Simulation summary

optB88-vdW run on palladium diantimonide (space group C2/c) finished: atomic volume = 27.0 Å³ per atom [experiment: PdSb2 (Pa-3): volume 22.45 Å³/atom (diffraction)]
rev-vdW-DF2 run on lead zinc telluride PbZnTe2 (space group P-6m2) finished: atomic volume = 37.6 Å³ per atom
DFT (PBE) run on PtAg3 (space group Pm-3m) finished: electronic DOS in a window of about ±0.2 eV centered on the Fermi energy = 0.321 states/eV per atom, Fermi velocity averaged over the Fermi surface = 8.844 10⁵ m/s
DFT (r2SCAN) run on scandium aluminate (space group Cm) (remark: doubtful) finished: hole eff. mass (directional harmonic avg.) = 1.708 m0